DFT results

According to DFT-HSE06, Hf2Zn3Al3 (Pmmm) (remark: doubtful: it includes the strain energy of another functional's geometry) has an E_form of -0.39 eV/atom. In the lab, Hf2Zn3Al3 (alloy, Pm-3m) shows a formation enthalpy of -360.8 kJ/mol (300 K, direct drop calorimetry). At the r2SCAN+D3(BJ) level, V2Pt2Se5Te3 (P3m1) (spins ferromagnetic) (remark: doubtful: it includes the strain energy of another functional's geometry) shows an E_form of -0.52 eV/atom. At the DFT-r2SCAN level, Ga6PAs5 (C2) shows an E_form of -0.47 eV/atom. According to DFT-r2SCAN, Ni₄CuAl₃ (No. 123) has an E_form of -0.54 eV/atom.